CaSnO3 [R-3], +2% biaxial strain in the (0001) plane
functional: LDA
⟨ε_∞⟩: 3.947
static refractive index n(0) averaged over directions: 1.987
refractive index difference n_e − n_o: -0.115

AsGeMgP [I212121, No. 24], on the lattice of MgSnPAs
functional: GGA-PBEsol
remark: doubtful
⟨ε_∞⟩: 12.66
static refractive index n(0) averaged over directions: 3.558

Br6InSeTl [I-4, No. 82]
functional: GGA-PBEsol
⟨ε_∞⟩: 6.819
static refractive index n(0) averaged over directions: 2.611

Ba4Tl3InAs4 [Cm]
functional: r²SCAN+D4
remark: doubtful
⟨ε_∞⟩: 11.70
static refractive index n(0) averaged over directions: 3.421

Br5Cs2HfI [I4mm, No. 107]
functional: r²SCAN+D3(BJ)
⟨ε_∞⟩: 3.227
static refractive index n(0) averaged over directions: 1.796
refractive index difference n_e − n_o: 0.029

AgIn2LiSe3Te [P1, No. 1]
functional: r²SCAN
remark: doubtful
⟨ε_∞⟩: 6.792
static refractive index n(0) averaged over directions: 2.606

ordered Cd0.2Zn0.8Te [R3m, No. 160]
functional: GGA-PBEsol
remark: doubtful
⟨ε_∞⟩: 9.139
static refractive index n(0) averaged over directions: 3.023

Al6As4PSb [Pmm2, No. 25]
functional: GGA-PBEsol
remark: doubtful
⟨ε_∞⟩: 9.866
static refractive index n(0) averaged over directions: 3.141

BrCl3CsOV [P1, No. 1], +2% biaxial strain in the (100) plane
functional: r²SCAN+D3(BJ)
remark: doubtful
⟨ε_∞⟩: 3.192
static refractive index n(0) averaged over directions: 1.787

KCuO [Cmcm]
functional: N12
⟨ε_∞⟩: 3.413
static refractive index n(0) averaged over directions: 1.847

ordered Mg0.25Hg0.25Zn0.5S [R3m, No. 160]
functional: GGA-PBEsol
remark: doubtful
⟨ε_∞⟩: 6.448
static refractive index n(0) averaged over directions: 2.539

Ba3La4O9 [R3, No. 146]
functional: r²SCAN+D3(BJ)
⟨ε_∞⟩: 3.965
static refractive index n(0) averaged over directions: 1.991
refractive index difference n_e − n_o: -0.013

BeMgCd2TeSe3 [Cm]
functional: r²SCAN
⟨ε_∞⟩: 6.008
static refractive index n(0) averaged over directions: 2.451

NaLaSnO4 [P4/nmm]
functional: SOGGA11
⟨ε_∞⟩: 3.908
static refractive index n(0) averaged over directions: 1.977
refractive index difference n_e − n_o: -0.085

Mg2O3Zn [P-3m1, No. 164]
functional: r²SCAN
⟨ε_∞⟩: 3.456
static refractive index n(0) averaged over directions: 1.859
refractive index difference n_e − n_o: -0.018

CsO8S2Y [P-3m1, No. 164], on the lattice of CsScS2O8
functional: EV93
⟨ε_∞⟩: 2.439
static refractive index n(0) averaged over directions: 1.562
refractive index difference n_e − n_o: 0.000

HgBe4SSe4 [R3m]
functional: GGA-PBEsol
remark: doubtful
⟨ε_∞⟩: 7.363
static refractive index n(0) averaged over directions: 2.713

AsBa4Br2Rh [P2/m, No. 10]
functional: r²SCAN+D3(BJ)
⟨ε_∞⟩: 6.480
static refractive index n(0) averaged over directions: 2.546

ordered Cs1.5Rb0.5N3Br [P4, No. 75]
functional: AM05
⟨ε_∞⟩: 2.779
static refractive index n(0) averaged over directions: 1.667
refractive index difference n_e − n_o: -0.106

ordered In0.25Ga0.625Al0.125P [P3m1, No. 156]
functional: GGA-PBEsol
remark: doubtful
⟨ε_∞⟩: 10.35
average κ_L at 300 K: 27.67 W/m-K
300 K lattice thermal conductivity (LTC) transverse to the c axis: 32.81 W/m-K
c-axis κ_lat at 300 K: 17.38 W/m-K
mean κ_lat of the monoisotopic crystal at T = 300 K: 28.53 W/m-K
static refractive index n(0) averaged over directions: 3.217

strontium molybdate(VI) (SrMoO4) [R-3m, No. 166], on the lattice of SrUO4
functional: GGA-PBEsol
remark: doubtful
⟨ε_∞⟩: 13.71
static refractive index n(0) averaged over directions: 3.702
lab value: unstrained SrMoO4 (scheelite, I41/a): refractive index 1.94 (single crystal)

AtH2Na3 [I4/mmm, No. 139]
functional: r²SCAN
⟨ε_∞⟩: 3.416
static refractive index n(0) averaged over directions: 1.848
refractive index difference n_e − n_o: 0.009

HgNa2Se4Sn [I-4, No. 82]
functional: r²SCAN
⟨ε_∞⟩: 5.357
static refractive index n(0) averaged over directions: 2.314

potassium tantalum oxide (KTaO3) [R-3, No. 148]
functional: r²SCAN
⟨ε_∞⟩: 3.351
static refractive index n(0) averaged over directions: 1.831
refractive index difference n_e − n_o: -0.250
lab value: KTaO3 (Pm-3m): electronic permittivity 4.592; KTaO3 (cubic perovskite, Pm-3m): refractive index 2.24 (single crystal, paraelectric phase)

Bi2O2S [Pnnm]
functional: GGA-PBEsol
remark: doubtful
⟨ε_∞⟩: 11.28
static refractive index n(0) averaged over directions: 3.358

AlGa2PAs2 [I-4m2], +3% uniaxial strain along [100], other dimensions held
functional: SG4
remark: doubtful
⟨ε_∞⟩: 11.83
static refractive index n(0) averaged over directions: 3.440

ZnGeN2 [R-3m]
functional: GGA-PBEsol
remark: doubtful
⟨ε_∞⟩: 8.655
static refractive index n(0) averaged over directions: 2.942
lab value: ZnGeN2 (alloy, P63mc): refractive index 2.35 (film, at 632.8 nm, rutile prism coupling)

GaInN6Sc4 [P3m1, No. 156]
functional: GGA-PBEsol
remark: doubtful
⟨ε_∞⟩: 10.80
average κ_L at 300 K: 7.297 W/m-K
300 K lattice thermal conductivity (LTC) transverse to the c axis: 8.203 W/m-K
c-axis κ_lat at 300 K: 5.485 W/m-K
mean κ_lat of the monoisotopic crystal at T = 300 K: 7.308 W/m-K
static refractive index n(0) averaged over directions: 3.286

F3LiNa2O3W [R3, No. 146]
functional: GGA-PBEsol
⟨ε_∞⟩: 2.578
static refractive index n(0) averaged over directions: 1.606
refractive index difference n_e − n_o: -0.108

Cs2H4Zn [I4/mmm, No. 139]
functional: AM05
⟨ε_∞⟩: 4.861
static refractive index n(0) averaged over directions: 2.205
refractive index difference n_e − n_o: -0.264

Tl2CdF4 [I4/mmm]
functional: EV93
⟨ε_∞⟩: 3.134
static refractive index n(0) averaged over directions: 1.770
refractive index difference n_e − n_o: 0.055

Cs3TaS2Se2 [Fmm2]
functional: r²SCAN+D3(BJ)
⟨ε_∞⟩: 3.469
static refractive index n(0) averaged over directions: 1.862